Crystal	Symmetry	System	Method	Remark	Result	experimental value
cubic BaZrO3	Pm-3m	-	r2SCAN meta-GGA	-	atomic volume 14.9 A^3/atom	volume = 14.73 Å³/atom (diffraction)
nickelous oxide	P4₂/mmc, No. 131	-	MACE-MPA-0 (machine-learned potential)	-	atomic volume 11.0 A^3/atom	NiO (Fm-3m): volume = 9.12 Å³/atom (diffraction)
PtPdGe	P4/nmm	-	PBEsol+DMFT	-	largest lasting magnetic moment of any d shell in the paramagnetic regime 0.014 μB; maximum instantaneous local moment of a d shell 0.707 μB; quasiparticle mass renormalization 1.017	-
SrCaIr₂O₆	C2/m, No. 12	2 + 2 superlattice	SevenNet-l3i5 (machine-learned potential)	-	E_f -1.65 eV per atom	-
HgRu₂P	Cmcm, No. 63	-	r2SCAN meta-GGA	-	D(E) averaged from about 0.4 eV below to about 0.4 eV above EF 0.663 states/eV per atom	-
HfZrTi2Te8	P2/m	1 + 1 superlattice	r2SCAN+D3(BJ)	-	mean separation ⟨d⟩ between zirconium and its 6 closest neighbors 2.874 Å; mean separation ⟨d⟩ between hafnium and its 6 closest neighbors 2.852 Å	-
Ca₂LuGeN	P4/mmm, No. 123	-	DFT (PBEsol)	-	incompressibility 78 GPa	-
Pd₆SnPb	Fm3̄m, No. 225	1 + 1 superlattice	r2SCAN meta-GGA	doubtful: the k-mesh, or the interpolation on it, may be too coarse	D(E) averaged from about 0.4 eV below to about 0.4 eV above EF 0.411 states/eV per atom	-
NbVCrAl	Ama2, No. 40	-	v2-sregTM	-	theoretical VBM–CBM gap 0.00 eV	-
Ba₂PtCuBiSb	P6̄m2, No. 187	1 + 1 superlattice	BLYP	-	D(E) averaged from about 0.4 eV below to about 0.4 eV above EF 0.449 states/eV per atom	-
Cu₂AuGaSe₂S₂	P4̄2m, No. 111	2 + 2 superlattice	r2SCAN meta-GGA	-	atomic volume 20.6 A^3/atom	-
beta′-NbRu	-	-	DFT (PBEsol)	-	E_f -0.18 eV per atom	-
Nb2Te2Se	C2/m	-	r2SCAN meta-GGA	-	D(E) averaged from about 0.4 eV below to about 0.4 eV above EF 0.377 states/eV per atom	-
Ti2Pd3Pt3	R-3m	1 + 1 superlattice	HSE06 hybrid DFT	doubtful: the average over energy may be far from the value at the Fermi level itself, and can even change the other way	D(E) averaged from about 0.4 eV below to about 0.4 eV above EF 0.402 states/eV per atom	-
PtInSi	P4/nmm	-	r2SCAN meta-GGA	-	theoretical VBM–CBM gap 0.00 eV	-
bismuth sesquioxide	P3̄m1, No. 164	-	MS1	-	E_f -1.07 eV per atom	Bi2O3 (P21/c): formation enthalpy = -573.9 kJ/mol